Benchmark for CaSc2O4 (Pnma)

Volume
- calculated, PET-OMAD-S (machine-learned potential): 11.55 Å³/atom
- calculated, PBEsol: 11.54 Å³/atom
- calculated, r2SCAN0: 11.61 Å³/atom
- calculated, r2SCAN+rVV10: 11.63 Å³/atom
- calculated, SCAN: 11.66 Å³/atom
- calculated, HSE06: 11.73 Å³/atom
- calculated, PET-MAD-S 1.6 (machine-learned potential): 11.74 Å³/atom
- calculated, PET-OMat-S (machine-learned potential): 12.04 Å³/atom
- calculated, r2SCAN: 11.74 Å³/atom
- calculated, rigid-ion Morse (force field): 11.84 Å³/atom
- expt.: 12.20 Å³/atom (diffraction)
- expt.: 11.80 Å³/atom (diffraction)

Density
- calculated, r2SCAN+rVV10: 3.96 g/cm³
- calculated, r2SCAN0: 3.96 g/cm³
- calculated, SCAN: 3.95 g/cm³
- calculated, HSE06: 3.92 g/cm³
- calculated, r2SCAN: 3.92 g/cm³
- expt.: 3.89 g/cm³